Computed values

At the PBEsol level, Mg2YCP in No. 99 shows an atomic volume of 17.8 Å^3/atom.
At the LDA level, SnBiBr in No. 156 shows an atomic volume of 31.7 Å^3/atom.
At the PW91 level, cubic zirconia in No. 225 shows an atomic volume of 11.0 Å^3/atom. Measurements on ZrO2 (Fm-3m) find a volume of 11.34 Å³/atom (diffraction).
At the r2SCAN level, GaAl3PSb2As in No. 6 shows an atomic volume of 25.2 Å^3/atom.